First-principles data

At the SCAN level, monoclinic Ba2PbGeF12 (C2/m) (-4.5% uniaxial strain along [010]) shows an electron effective mass of 1.29 m_e.
At the DFT (PBE) level, WMo2ReS8 (P3m1) (+4.5% shear strain between [1-100] and [11-20]) shows an average DOS within approximately ±0.4 eV of the Fermi level of 0.255 states/eV per atom.
According to DFT (LDA), cubic manganese disulfide (MnS2) (Fd-3m) has a computed energy band gap of 0.00 eV. When MnS2 (Pa-3) is measured, the band gap is 2.0 eV (approximate value quoted from Zhou et al.).
According to PET-OMat-S (machine-learned potential), a 2D sheet of Zn2In2S5 (+1% biaxial strain in its plane) has an elastic strain energy of 1.428 meV atom⁻¹ and a mean normal membrane stress (tension positive) of 1.516 N/m.
According to DFT (LDA), trigonal Mo4SSe7 (P3m1) (-1% biaxial strain in the (0001) plane) has a computed energy band gap of 0.74 eV.
According to DFT (PBE), tetragonal TaNbO4 (P-42_1m) has an E_f of -2.56 eV/atom.
At the DFT (PBE) level, tetragonal GeSb2Se4 (I-4m2) (at 0.5 GPa) shows an a of 5.715 Å, a cell parameter along the c axis of 11.29 Å, a calculated density of 5.694 g/cc, an average nearest-neighbour interatomic distance of 2.827 Å, a shortest Se nearest-neighbour distance of 2.792 Å and a distance from selenium to the furthest atom in its first coordination sphere of 2.858 Å.
At the DFT (r2SCAN) level, orthorhombic hafnium germanate (HfGeO4) (Cmmm) shows an orientationally averaged effective hole mass (harmonic average) of 1.720 m_e, a G_Hill of 123.2 GPa, a VRH Young's modulus of 315.3 GPa, a Poisson's ratio from the Hill-averaged bulk and shear moduli of 0.279 and a speed of sound (longitudinal, polycrystalline) of 7.106 km/s.